Simulation summary

## Sr<sub>3</sub>ScRhO<sub>6</sub> (No. 167), La substituting for Sr, substitution level 1/12
DFT-HSE06 results
remark: doubtful: it includes the strain energy of another functional's geometry
substitution energy: 0.2 eV

## CaZr<sub>5</sub>N<sub>6</sub>, film, in (010) orientation,, thickness ≈ 15 Å, indexed as {110} in the underlying cubic cell, O substituted for the outermost N
DFT-PBEsol results
density of states within about 0.2 eV of the Fermi level: 0.434 states/eV per atom

## Ba<sub>2</sub>V<sub>3</sub>O<sub>9</sub> (No. 4)
PBEsol+DMFT results
largest lasting moment of a d shell in the paramagnet: 0.992 μB
largest instantaneous moment of a d shell: 1.577 μB

## Nb<sub>3</sub>WTe<sub>8</sub>, 2D sheet
DFT-r2SCAN results
remark: doubtful: the cell and its end members may not have kept one structure
energy of mixing from WTe2 and NbTe2 as such sheets: 1.133 meV/atom

## orthorhombic platinum silicide (No. 62)
DFT-PBEsol results
lattice constant a: 5.573 Å
lattice constant b: 3.609 Å
lattice constant c: 5.923 Å
expt.: a = 5.577 Å (diffraction, on the paper's own axes)

## CeNi<sub>2</sub>Si<sub>2</sub> (No. 139), (100) face, 6.0 Å thick
DFT-r2SCAN results
magnetic moment: 0.1 μB per atom

## Zr<sub>6</sub>Fe<sub>7</sub> (No. 166), (10-11) face, 4.2 Å thick
DFT-r2SCAN results
work function: 3.5 eV

## SrAl<sub>2</sub>Ge<sub>2</sub>O<sub>8</sub> (No. 147), (10-11) face, 11.9 Å thick
DFT-PBEsol results
ionization energy: 6.1 eV

## TaCo<sub>2</sub>Al (No. 225), Cd substituting for Al, substitution level 1/8
optB86b-vdW results
remark: doubtful
spin polarisation near the Fermi level: 3.36 %

## PtCuAl (No. 164), neutral missing Cu atom (site 2 of 2), 36-atom supercell
r²SCAN+D3(BJ)-ATM results
density of states within about 0.4 eV of the Fermi level: 0.320 states/eV per atom

## AgAlO2 (P63/mmc), In substituting for Ag, 12.5% In
DFT-r2SCAN results
lattice constant a: 2.880 Å
lattice constant c: 12.41 Å
mean distance from the doped site to its 2 nearest neighbours: 2.249 Å
change in volume per atom: 1.320 %

## tetragonal barium titanate (No. 99), Ca substituting for Ba, substitution level 1/8
DFT-PBEsol results
calculated widest gap near the Fermi level: 1.869 eV
calculated gap between filled and empty levels: 1.869 eV
expt.: undoped BaTiO3 (P4mm): band gap = 3.25 eV

## c-zirconium(IV) nitride (No. 220), Mn substituting for Zr, substitution level 1/12
DFT-HSE06 results
remark: doubtful: the moment doesn't fit the electron count, so bands are partly filled on this k-mesh
calculated widest gap near the Fermi level: 0.592 eV
calculated gap between filled and empty levels: 0.000 eV
net spin moment of the cell: 3.75 μB
largest spin moment on one atom: 3.798 μB
expt.: undoped Zr3N4 (cubic (c-Zr3N4), I-43d): band gap = 1.6 eV

## TaMoWReSe<sub>8</sub> (No. 25)
r²SCAN+D3(BJ) results
formation energy: -0.6 eV per atom

## TeO<sub>2</sub> (tellurium dioxide) (No. 46), (010) face, 13.1 Å thick
MS1 results
ionization energy: 7.0 eV

## VSiTe (No. 129), I substituting for Te, substitution level 1/8
rVV10 results
density of states within about 0.4 eV of the Fermi level: 0.661 states/eV per atom